Computed values

Crystal, Symmetry, Method, Remark, Result, measured
CeCu₂Si₂, "I4/mmm, no. 139", B3LYP, -, magnetization M 0.20 μB/atom, -
rock-salt YbSe, Fm-3m, r2SCAN+rVV10, -, E_coh 4.77 eV per atom, -
orthorhombic calcium dibromide, -, r2SCAN, -, atomic volume 32.9 A^3/atom, volume 32.74 Å³/atom (diffraction)
zinc-blende HgSe, F-43m, revPBE+D3, -, orientation-averaged shear modulus G 10.8 GPa; tensile modulus (isotropic) 30.2 GPa; isotropic Poisson's ratio 0.397; c11 55.8 GPa; c12 45.5 GPa; c13 45.5 GPa, "shear modulus 14.8 GPa (isotropic average of measured elastic constants), Poisson's ratio 0.361 (isotropic average of measured elastic constants), C11 61 GPa (300 K), C12 51 GPa (single crystal)"
1T-chromium ditelluride, -, MS2, -, formation energy from the elements -0.30 eV per atom, -
half-Heusler ErPdBi, -, vdW-DF3-opt2, -, orientation-averaged shear modulus G 39.6 GPa; tensile modulus (isotropic) 103 GPa; isotropic Poisson's ratio 0.305; c11 137 GPa; c12 63.6 GPa; c13 63.6 GPa, "Young's modulus 110 GPa (half-Heusler, polycrystal, spark plasma sintered, PEM)"
bismuth orthoniobate, "Pnna, no. 52", PBE+D3, "of the electrons alone, at long wavelengths", index of refraction 2.47; refractive index anisotropy (Δn) 0.133, -
C15 HfV₂, "Fd-3m, no. 227", PBE+D3, -, a 7.218 Å, a = 7.386 Å (cubic)
rutile magnesium difluoride, "P4₂/mnm, no. 136", "BEEF-vdW, with its ensemble's spread", -, formation energy from the elements -3.68 eV per atom, formation enthalpy -1124.2 kJ/mol (298 K)
CsCdAuS2, Cmme, optB88-vdW, -, formation energy from the elements -0.82 eV per atom, -
ZnWO4, P2/c, r2SCAN+rVV10, -, a 4.656 Å; b lattice parameter 5.697 Å; c 4.902 Å; interaxial angle β 90.47 °, "a = 4.689 Å (single crystal, 293 K, single-crystal X-ray diffraction, on the paper's own axes)"
xenotime terbium(III) phosphate, -, HSEsol, -, static dielectric constant 8.2, "static permittivity 8.5 (ceramic, microwave frequency)"
β-lithium metagallate, -, HSE06, "of the electrons alone, at long wavelengths", index of refraction 1.73; refractive index anisotropy (Δn) 0.0287, "refractive index 1.707 (single crystal, at 1600 nm, least principal value)"
spinel iron(II) orthogermanate, -, PBE, in its own antiferromagnetic order, magnetization M 0.00 μB/atom, -
Cs₂Hg₃S₄, "Ibam, no. 72", r2SCAN+D4, -, computed band gap 2.28 eV, band gap 2.81 eV (direct)
stannite copper zinc tin selenide, -, HSE06+D3, -, computed Eg^dir 0.80 eV, "Cu2ZnSnSe4 (kesterite, I-4): band gap 1.0 eV (approximate value)"